compound; symmetry; functional; cell volume per atom [Å3/atom]; measured
CsAgC₂; P4₂/mmc; r2SCAN meta-GGA; 30; -
SrAgAu₂Al; I4̄m2; r2SCAN meta-GGA; 22; -
PdCu₂Au₂; Cmc2₁; r2SCAN meta-GGA; 15; -
LiHg₂Cl₅; P1; r²SCAN+rVV10; 25; -
Ti₄TaMn; C2/m; r2SCAN meta-GGA; 16; -
HfCuAu4; C2/m; r2SCAN meta-GGA; 17; -
BaPtO₂; Cmcm; r2SCAN meta-GGA; 18; -
Tl3Pm2TbTe6; C2/m; r²SCAN+rVV10; 35; -
NiRh4; I4/m; r2SCAN meta-GGA; 13; -
La₇Ni₁₆; I4̄2m; r2SCAN meta-GGA; 17; volume 17.06 Å³/atom (diffraction)
Cs₂VTe₃; Cmcm; r²SCAN+rVV10; 41; -
Hf₂Nb₃Ge₄; P2₁/c; r2SCAN meta-GGA; 17; -
Rb2KSnBr5; Cmc21; r²SCAN+rVV10; 35; -
As₂Te₅; C2/m; r²SCAN+rVV10; 31; -
NaTlZn₂Br₆; C2/c; r²SCAN+rVV10; 32; -
LaMg₃Ir₂; C2/m; r2SCAN meta-GGA; 21; -